DFT results

Sb₂Al₃As₅ (R3m); DFT-LDA; density: 4.553 g/cm³; mean distance to the nearest neighbour: 2.521 Å; lattice constant a: 3.974 Å; lattice constant c: 55.92 Å; mean distance from the Sb site to its 4 nearest neighbours: 2.776 Å
Ba₂ZrRuO₆ (C2/m); MACE-MPA-0 (machine-learned potential) (remark: without LO-TO splitting); highest zone-center phonon frequency: 633 cm-1
antifluorite lithium selenide; GGA-PBE; volume: 18.1 Å³/atom; vs measured: volume = 18.05 Å³/atom (diffraction)
AlB4N5 (R3m); GFN1-xTB (tight binding); elastic constant C33: 652.4 GPa; elastic constant C44: 172.2 GPa; Poisson's ratio (Hill average): 0.209; Vickers hardness (empirical estimate): 31.86 GPa; longitudinal speed of sound in a polycrystal: 13.07 km/s; transverse speed of sound in a polycrystal: 7.927 km/s